Calculated properties

AM05 run on tetragonal CdSn2ZnO4 [P4mm, #99] finished: directionally averaged hole effective mass (harmonic mean) = 0.675 m₀
DFT-PBEsol run on Ba2TiSnO6 [Fm-3m] finished: lowest Γ-point phonon frequency excluding acoustic modes (imaginary reported as negative) = 120.5 cm⁻¹, orientationally averaged electronic relative permittivity ε_r,∞ = 5.313, directionally averaged long-wavelength refractive index = 2.305, birefringence n_∥ − n_⊥ relative to the optic axis = 0.000
optB88-vdW run on germanium selenide (GeSe), freestanding sheet, -1.6% uniaxial strain in its plane, at right angles to a shortest lattice vector finished: σ_2D (uniaxial, tensile positive) = -0.581 N/m
DFT-r2SCAN run on CdCl2-type nickel iodide (remark: not the ground state) finished: calculated E_gap = 0.94 eV; vs experiment: band gap = 1.8 eV (single crystal, 100 K, photoconductivity)
DFT-r2SCAN run on tetragonal Hf2Rh [I4/mcm, #140] finished: formation energy = -0.61 eV atom⁻¹; vs experiment: Hf2Rh (Fd-3m): formation enthalpy = -201 kJ/mol (give or take 0.016)
DFT-PBEsol run on rhombohedral gallium (Ga) [R-3m, #166] finished: calculated E_gap = 0.00 eV; vs experiment: Ga (Cmce): band gap = 0 eV (a metal, no gap)
DFT (LDA) run on MoWTe4 [C2/m], +1.2% uniaxial strain along [010] finished: directionally averaged hole effective mass (harmonic mean) = 1.288 m₀
DFT-PBEsol run on triclinic Mg4SnGeSi2N8 [P1, #1] finished: electron effective mass m* = 0.29 m₀
HSE06@PBE run on MgZn2O3 [P3m1], -3% biaxial strain in the (0001) plane finished: calculated E_gap = 3.09 eV; vs experiment: MgZn2O3 (alloy, P63mc): band gap = 3.99 eV (film, optical transmission)
DFT-PBEsol run on BaCaHf2O6 [Pmm2] (remark: doubtful) finished: directionally averaged hole effective mass (harmonic mean) = 1.296 m₀
DFT-PBEsol run on NiAs-type molybdenum mononitride, +2.25% biaxial strain in the (0001) plane, other dimensions held finished: density of states N(E) averaged over approximately E_F ± 0.2 eV = 0.478 states/eV per atom, mean carrier speed at the Fermi energy = 6.726 10⁵ m/s, strain energy E_s = 24.00 meV/atom, average in-plane stress (σ_xx + σ_yy)/2 (tensile > 0) = 16.87 GPa
DFT-r2SCAN run on YBi2O4Cl [P4/mmm] finished: mean atomic volume = 16.7 Å3/atom; vs experiment: volume = 16.46 Å³/atom (diffraction)
DFT-PBE run on 3C-silicon carbide finished: cell length a = 4.386 Å, volumetric mass density = 3.156 g cm⁻³, average nearest-neighbor distance = 1.899 Å, shortest C–neighbor distance in the first coordination shell = 1.899 Å, maximum first-shell C–neighbour separation r_max = 1.899 Å; vs experiment: a = 4.35 Å (fcc), density = 3.2 g/cm³ (β, powder)
DFT-PBE run on monoclinic Cd4STe3 [Pm, #6] finished: lowest Γ-point phonon frequency excluding acoustic modes (imaginary reported as negative) = -38.27 cm⁻¹
PET-MAD-S 1.6 (machine-learned potential) run on hexagonal AlB2N3 [P63mc, #186] finished: mean atomic volume = 7.4 Å3/atom
DFT-PBEsol run on beta-NaFeO2-type zinc germanium nitride finished: formation energy = -0.33 eV atom⁻¹